DFT results

NbTa4GeB2 (I4/mcm, tetragonal)
functional: the RPA on the volume (on r²SCAN's orbitals)
volume in the random-phase approximation: 14.07 A^3/atom

ThB4 (P4/mbm, tetragonal)
functional: the RPA on the volume (on r²SCAN's orbitals)
volume in the random-phase approximation: 10.77 A^3/atom
measured: volume 10.83 Å³/atom (diffraction)

Th3As4 (I-43d)
functional: the RPA on the volume (on r²SCAN's orbitals)
volume in the random-phase approximation: 24.96 A^3/atom

AlCu4La (Cmmm, orthorhombic)
functional: the RPA on the volume (on r²SCAN's orbitals)
volume in the random-phase approximation: 16.42 A^3/atom

In6Ba (Cmmm, orthorhombic)
functional: the RPA on the volume (on r²SCAN's orbitals)
volume in the random-phase approximation: 29.19 A^3/atom

Sn2AgTe3 (P-3m1, trigonal)
functional: the RPA on the volume (on r²SCAN's orbitals)
volume in the random-phase approximation: 28.40 A^3/atom

SnAu2SeS2 (Cmc2_1, orthorhombic)
functional: the RPA on the volume (on r²SCAN's orbitals)
volume in the random-phase approximation: 25.62 A^3/atom

wurtzite-derived MgGeN2
functional: the RPA on the volume (on r²SCAN's orbitals)
volume in the random-phase approximation: 11.73 A^3/atom